Calculated properties

Formula, Space group, Method, Volume per atom [Å3/atom], expt.
CsRbSnI4, "I4mm, tetragonal", r2SCAN+rVV10, 50, -
V5Mn4Rh, "P4/mmm, tetragonal", r²SCAN, 13, -
YbPb3, "Pm-3m, cubic", r²SCAN, 29, volume 28.82 Å³/atom (diffraction)
NbCrNi6, "Pmm2, orthorhombic", r²SCAN, 12, -
Tl3Cu4USe6, "P21/c, monoclinic", r²SCAN, 24, "volume 23.15 Å³/atom (100 K, diffraction)"
Ta4ZnC2As, "P-6m2, hexagonal", r²SCAN, 14, -
MgZrPt2, "Fm-3m, cubic", r²SCAN, 17, -
Sr2YPdO6, P21/c, r²SCAN, 14, -
BiGeTe3, "P21/m, monoclinic", r2SCAN+rVV10, 32, -
CsSeO2Cl, "P21/m, monoclinic", r²SCAN, 27, -
K2NaBiCl6, "P21/c, monoclinic", r2SCAN+rVV10, 28, -
In2SiF6, P63mc, r²SCAN, 16, -
La6CoCl11, "P42/n, tetragonal", r2SCAN+rVV10, 26, -
Rb2NaGaAs2, Ibam, r2SCAN+rVV10, 29, -
K2MnSe3, "C2/c, monoclinic", r2SCAN+rVV10, 28, -
BaCe2Se3, P-3m1, r2SCAN+rVV10, 30, -
BaPd2BiSb, "P21/m, monoclinic", r2SCAN+rVV10, 25, -
gadolinite (Y2Be2FeSi2O10), -, r2SCAN+U, 10, -
Cu2MnTe2, "F-43m, cubic", r²SCAN, 22, -
Rb2CrCl4, "Cmce, orthorhombic", r2SCAN+U+rVV10, 29, Rb2CrCl4 (I4/mmm): volume 29.78 Å³/atom (diffraction)
Rb2Ni2NpS4, "C2/m, monoclinic", r²SCAN, 23, -
TcICl3, Cc, r2SCAN+rVV10, 28, -
Y2FeCu, "Amm2, orthorhombic", r²SCAN, 22, -
ZnInGaTe2Se2, "C2, monoclinic", r2SCAN+rVV10, 29, -